DFT results

crystal, symmetry, system, method, remark, result, measured
titanium nitride, -, -, MS-PBEl, -, volume 9.6 Å³/atom, volume = 9.51 Å³/atom (diffraction)
Zr2SnS2Se4, P3m1, -2.4% uniaxial strain along [11-20], HSE06+D3(BJ), -, volume 22.8 Å³/atom, -
Zn3Al, C2/m, +2% biaxial strain in the (010) plane, r2SCAN+D4, -, density of states within about 0.2 eV of the Fermi level 0.283 states/eV per atom, -
MgLaNO, P4/mmm, -, PET-OMAD-S (machine-learned potential), -, shear modulus (Hill average) 61.15 GPa; Young's modulus (Hill average) 163.3 GPa; elastic constant C11 229.4 GPa; elastic constant C12 137.9 GPa; elastic constant C13 128.5 GPa; elastic constant C33 238.5 GPa, -
SnGe6Si, R3m, -, LDA, -, volume 23.7 Å³/atom, -
CaMg2AsSb, No. 156, -, evGW0@r2SCAN, -, calculated band gap 2.05 eV, -
NaYSeTe, R3m, -, vdW-DF-C09, -, volume 27.7 Å³/atom, -
Co2AlGe2, No. 164, +1% biaxial strain in the (0001) plane, HSEsol+SOC, -, calculated band gap 0.00 eV, -
In4NSb2As, No. 8, -, MACE-MPA-0 (machine-learned potential), -, shear modulus (Hill average) 18.99 GPa; Young's modulus (Hill average) 50.78 GPa; highest zone-centre vibration of the computed cell 439.9 cm⁻¹; Poisson's ratio (Hill average) 0.337; Vickers hardness (empirical estimate) 2.867 GPa; longitudinal speed of sound in a polycrystal 3.648 km/s, -
Sn7Ge9, P3m1, -, TM, doubtful: it includes the strain energy of another functional's geometry, formation energy 0.08 eV/atom, -
zinc aluminum selenide, No. 111, +0.75% uniaxial strain along [110], HISS, -, "calculated smallest direct gap 3.558 eV; energy relative to the unstrained cell 0.397 meV/atom; uniaxial stress, positive in tension 0.712 GPa", "ZnAl2Se4 (I-4): band gap = 3.52 eV (at 13 K, by optical spectroscopy, on a single crystal)"
GaGeS, R-3m, -, optPBE-vdW, -, calculated band gap 0.00 eV, -
ScHBrI, No. 186, -, HSE06+D3, -, lowest optical phonon at the zone centre (negative if imaginary) 11.80 cm⁻¹, -
wurtz-stannite Ag2CdSiS4, -, -, r2SCAN+D4, -, electron effective mass 0.22 m_e, -
CN, No. 58, -0.5% uniaxial strain along [010], B3LYP, without LO-TO splitting, highest zone-center phonon 1363 cm-1, "unstrained CN (Pbca): highest zone-centre phonon = 2340 cm⁻¹ (20 K, Raman spectroscopy)"
OsRuSb4, No. 10, -, PET-MAD-S 1.6 (machine-learned potential), -, formation energy -0.17 eV/atom, -